DFT results

When B2 LuMg (Pm-3m) is calculated with vdW-DF-cx, the density of states within about 0.2 eV of the Fermi level is 1.120 states/eV per atom, the mean Fermi velocity is 3.590 10⁵ m/s, the shear modulus (Hill average) is 23.89 GPa, the Young's modulus (Hill average) is 61.26 GPa, the elastic constant C11 is 55.94 GPa and the elastic constant C12 is 42.30 GPa. We ran PBEsol on Co2Ge4NiPd (Pm) and found that its density of states within about 0.2 eV of the Fermi level is 0.415 states/eV per atom. We ran PBE+D3(BJ) on HfS3Se3Zr (Pm) and found that its formation energy is -1.21 eV/atom. When an ultrathin sheet of CrTe2 (+1.6% uniaxial strain along the shortest lattice vector, other dimensions fixed) is calculated with PBEsol, the mean distance to the nearest neighbour is 2.657 Å, the height between the outermost atoms is 3.267 Å, the shortest distance from Te to its first shell of neighbours is 2.657 Å and the longest distance from Te to its first shell of neighbours is 2.666 Å. When Cu2MnSnTe4 (I-42m) is calculated with r²SCAN, the density of states within about 0.2 eV of the Fermi level is 0.078 states/eV per atom, the spin polarisation near the Fermi level is -1.25 % and the largest spin moment on one atom is 4.332 μB. We ran PBE+D3(BJ) on trigonal Te (P3121) (+1% uniaxial deformation along [1-100]) and found that its mean transverse strain is -0.273 %. When HfZrO4 (I41md) is calculated with PBEsol, the volume is 12.5 Å³/atom. When GeNi8Si7 (Cm) is calculated with WC (remark: doubtful: it includes the strain energy of another functional's geometry), the formation energy is -0.53 eV/atom. We ran EAM (force field) on Co2Ni2Pd (R-3m) and found that its volume is 12.0 Å³/atom. We ran revPBE on CdCrO2 (P21/m) and found that its net magnetic moment is 0.89 μB/atom. We ran GFN1-xTB (tight binding) on hcp Pd (P63/mmc) ((10-10) in-plane biaxial strain of +2%) and found that its energy relative to the unstrained cell is 1.795 meV/atom and its mean in-plane stress, positive in tension is 2.492 GPa. As measured, SiC (P3m1) has a volume of 10.33 Å³/atom (diffraction). When SiC (R3m) is calculated with GFN1-xTB (tight binding), the volume is 11.5 Å³/atom. In experiments on PbTe (Fm-3m), the smallest direct gap is 0.32 eV (rocksalt, 300 K). When altaite (PbTe) is calculated with PBE, the calculated smallest direct gap is 0.714 eV. We ran MACE-MPA-0 (machine-learned potential) on EuH2 (P42/mnm) and found that its energy relative to the Pnma structure is 188.6 meV/atom. When Br6CaRb2Sr (P21/c) is calculated with SevenNet-0 (machine-learned potential), the shear modulus (Hill average) is 6.63 GPa and the Young's modulus (Hill average) is 17.46 GPa. We ran r²SCAN on ZrTi2N3 (I4/mmm) (+1% biaxial strain in the (001) plane) and found that its calculated band gap is 0.00 eV.